With r2SCAN, we obtain for the point defect Bi(Te) in VTeSe₄ (C2/m) (1-in-6 replacement) (remark: doubtful: it includes the strain energy of another functional's geometry) a ΔE_sub of -0.41 eV.

With vdW-DF-cx, we obtain for Fe substituting for Ni (site 2 of 2) in Ni3V2O8 (Cmce) (1 in 6) a calculated maximum gap around the Fermi energy of 0.437 eV and a calculated energy gap between occupied and unoccupied states of 0.000 eV. In experiments on undoped Ni3V2O8 (Kagome staircase, Cmce), the band gap is 2.29 eV (single crystal, 300 K, optical absorption).

With MACE-MPA-0 (machine-learned potential), we obtain for CrRh₂ (P6̄2m) a modulus of rigidity (Hill average) of 109.8 GPa, an E_Hill of 286.8 GPa, an elastic stiffness constant C11 of 392.0 GPa, an elastic stiffness constant C12 of 181.2 GPa, an elastic stiffness constant C13 of 153.7 GPa and an elastic stiffness constant C33 of 456.9 GPa.

With HSE06, we obtain for SrBi₂O₆ (P3̄1m) an a of 5.541 Å and a lattice parameter c of 5.392 Å. In experiments on SrBi2O6 (P-31m), a = 5.541, c = 5.34 Å (diffraction).

Calculations on the (010) surface of Cd3S2Te (Fdd2) (12.8 Å film) with LDA yield a calculated bandgap of 1.13 eV.

With vdW-DF3-opt1, we obtain for the point defect Zr(Ta) in TiTaCo₂Al₄ (P4mm) (1-in-4 replacement) a ΔE_sub of -0.41 eV.

Calculations on the point defect Bi(Mo) in MoAl₅ (R3̄c) (1-in-8 replacement) with BLYP (remark: doubtful: it includes the strain energy of another functional's geometry) yield a ΔE_sub of 5.14 eV.

Calculations on Ca4CoNiO6 (C2/m) with rigid-ion Morse (force field) (remark: doubtful: it relaxed to a cell whose proportions differ from the given one's by over 8%) yield a bulk modulus B0 of 113 GPa.

Calculations on the point defect V(Mo)⁰ in Zr₂MoN₃ (C2/m) (36-atom host supercell) with PBEsol yield a density of electronic states g(E) within roughly 0.4 eV on either side of the Fermi level of 0.319 states/eV per atom.

Calculations on the point defect V(O)⁰ (3-fold site) in MgC₂O₄ (magnesium oxalate) (P2₁/c) (pure-element reservoirs, 28-atom supercell) with revTPSS (remark: doubtful: it includes the strain energy of another functional's geometry) yield an E_f of 5.08 eV.

With mBEEF, we obtain for a neutral Ge vacancy in Y4GeSnSe2 (I-4m2) (32-atom cell, from the pure elements) (remark: doubtful: it includes the strain energy of another functional's geometry) an E_f of 2.46 eV.

Calculations on a neutral Se vacancy (site 1 of 2) in Sc5AsSe4 (Immm) (30-atom cell, from the pure elements) with BEEF-vdW (remark: doubtful: it includes the strain energy of another functional's geometry) yield an E_f of 3.57 eV.